First-principles data

We ran HSE06@PBE on a film, in (001) orientation, of HfO₂ (t ≈ 13 Å, outermost O atoms replaced with Se) and found that its theoretical band gap is 3.36 eV.
When Mo₃Se₂S₄ (space group P1, no. 1) is calculated with HSE06@PBE, the theoretical band gap is 1.22 eV.
When ordered Sc₀.₅Al₀.₅N (space group C2/m, no. 12) is calculated with revPBE, the theoretical band gap is 0.78 eV.
When MgTaNbO₆ (space group P4₂nm, no. 102) is calculated with PBEsol, the theoretical band gap is 2.23 eV.
When the (110) facet of diamond (C) (H-terminated 18.9 Å slab) is calculated with HSE06@PBE, the theoretical band gap is 2.68 eV. As measured, bulk C (diamond, Fd-3m) has a band gap of 5.45 eV.
We ran PBEsol on TiTaAl₂(110) (space group Pmmm, no. 47) (thickness t = 4.6 Å) and found that its theoretical band gap is 0.00 eV.
When the (110) surface of SrAg2 (space group Imma) (8.2 Å film) is calculated with PBE, the theoretical band gap is 0.00 eV.
We ran PBE+D2 on a 2D form of GeSb₂Se₂Te₂ (space group R3m, no. 160) (1L) and found that its theoretical band gap is 0.68 eV.
We ran PBE on K2NiF4-type Cs₂CdCl₄(100) (thickness t = 10.8 Å) and found that its theoretical band gap is 3.14 eV. When Cs2CdCl4 (Ruddlesden-Popper n=1, I4/mmm) is measured, the optical gap is 4.91 eV (nanostructure, 11 nm, diffuse reflectance UV-vis).
We ran LDA on a 2D form of BiSb₃Se₃Te₃ (space group Pm, no. 6) (1L) and found that its theoretical band gap is 0.69 eV.
When a 2D form of ordered GaTe₀.₅Se₀.₅ (space group P3m1, no. 156) (1L) is calculated with HSE06@PBE, the theoretical band gap is 1.93 eV. Measurements on GaTe0.5Se0.5 (alloy, monoclinic, C2/m) find a band gap of 1.8 eV (nanostructure, photoluminescence).
We ran HSE06 on AlB₃P₂As₂(11-20) (space group R3m, no. 160) (thickness t = 8.5 Å) and found that its theoretical band gap is 1.11 eV.
We ran PBEsol on IrAl₃(111) (space group Pm-3m, no. 221) (thickness t = 6.7 Å) and found that its theoretical band gap is 0.00 eV.
When BaSrHfTiO₆ (space group Pmmm, no. 47) is calculated with r2SCAN0, the theoretical band gap is 4.89 eV.
When the (0001) surface of Ag3As (space group P63/mmc) (9.6 Å film) is calculated with PBE, the theoretical band gap is 0.00 eV.
When WMoS₃Se (space group Pm, no. 6) is calculated with HSE06@PBE, the theoretical band gap is 1.33 eV.